First-principles data

AlInS3 [P63/mmc] / PET-OMAD-S (machine-learned potential) (remark: without LO-TO splitting) / highest zone-center phonon: 451 cm-1
La4MgOS6 [P63mc] / GGA-PBE (remark: without LO-TO splitting) / highest zone-center phonon: 361 cm-1
GeO4Zr [Cmmm] / MACE-MPA-0 (machine-learned potential) (remark: without LO-TO splitting) / highest zone-center phonon: 742 cm-1 [measured: GeO4Zr (I41/a): highest zone-centre phonon 802 cm⁻¹ (powder, Raman spectroscopy)]
MgO3Si [Imm2], input structure: Imm2 / rigid-ion Morse (force field) (remark: without LO-TO splitting) / highest zone-center phonon: 954 cm-1 [measured: MgO3Si (R-3): highest zone-centre phonon 802 cm⁻¹ (powder, 293 K, Raman spectroscopy)]
HfRh3 [Pm-3m] / PET-OMat-S (machine-learned potential) (remark: without LO-TO splitting) / highest zone-center phonon: 200 cm-1
As3In4P [P-43m] / r²SCAN (remark: without LO-TO splitting) / highest zone-center phonon: 297 cm-1
BrCl2K3 [I4/mmm] / GGA-PBEsol (remark: without LO-TO splitting) / highest zone-center phonon: 144 cm-1
PbF2 [Fm-3m] / PET-MAD-S 1.6 (machine-learned potential) (remark: without LO-TO splitting) / highest zone-center phonon: 252 cm-1 [measured: highest zone-centre phonon 257 cm⁻¹ (300 K, Raman scattering)]
N2WZr [P63/mmc] / PET-OMat-S (machine-learned potential) (remark: without LO-TO splitting) / highest zone-center phonon: 569 cm-1
D019 Cd3Mg [P63/mmc] / GGA-PBEsol (remark: without LO-TO splitting) / highest zone-center phonon: 230 cm-1
RuCo [Cmmm] / SevenNet-l3i5 (machine-learned potential) (remark: doubtful: it relaxed to a cell whose proportions differ from the given one's by over 8%; without LO-TO splitting) / highest zone-center phonon: 215 cm-1
Ag3Ni3Sn2 [R3m] / PET-OMat-S (machine-learned potential) (remark: without LO-TO splitting) / highest zone-center phonon: 191 cm-1
gamma AlTi / LDA (remark: without LO-TO splitting) / highest zone-center phonon: 318 cm-1
tetragonal FeTe [P4/nmm] / LDA (remark: without LO-TO splitting) / highest zone-center phonon: 281 cm-1
NiZnSn2 [P-3m1], -1% biaxial strain in the (0001) plane / GGA-PBE (remark: without LO-TO splitting) / highest zone-center phonon: 210 cm-1
Ga2Sr [P6/mmm] / r²SCAN (remark: without LO-TO splitting) / highest zone-center phonon: 220 cm-1
Os2RbSe6 [Fd-3m] / MACE-MPA-0 (machine-learned potential) (remark: without LO-TO splitting) / highest zone-center phonon: 215 cm-1
anatase-type SnO2 [I41/amd], +1.2% biaxial strain in the (001) plane / r²SCAN (remark: without LO-TO splitting) / highest zone-center phonon: 717 cm-1 [measured: unstrained SnO2 (rutile, P42/mnm): highest zone-centre phonon 782 cm⁻¹ (single crystal, B2g)]
MnS [Fm-3m] / GGA-PBEsol (remark: not the ground state; without LO-TO splitting) / highest zone-center phonon: 260 cm-1 [measured: MnS (rock salt, Fm-3m): highest zone-centre phonon 185 cm⁻¹ (infrared reflectance)]
AsGa3PSb [Imm2] / r2SCAN+D3(BJ) (remark: without LO-TO splitting) / highest zone-center phonon: 344 cm-1
1T-PtSe2 [P-3m1], +1.2% biaxial strain parallel to (0001) / vdW-DF-C09 (remark: without LO-TO splitting) / highest zone-center phonon: 214 cm-1
B2La [P6/mmm], ε_biax = +3% in the (11-20) plane, all other strains zero / PET-MAD-S 1.6 (machine-learned potential) (remark: without LO-TO splitting) / highest zone-center phonon: 545 cm-1
4H-Ge / LDA (remark: without LO-TO splitting) / highest zone-center phonon: 290 cm-1 [measured: Ge (diamond, Fd-3m): highest zone-centre phonon 300.6 cm⁻¹ (Raman)]
SnSi7 [P-43m], -1% biaxial strain in the (001) plane / MACE-MPA-0 (machine-learned potential) (remark: without LO-TO splitting) / highest zone-center phonon: 426 cm-1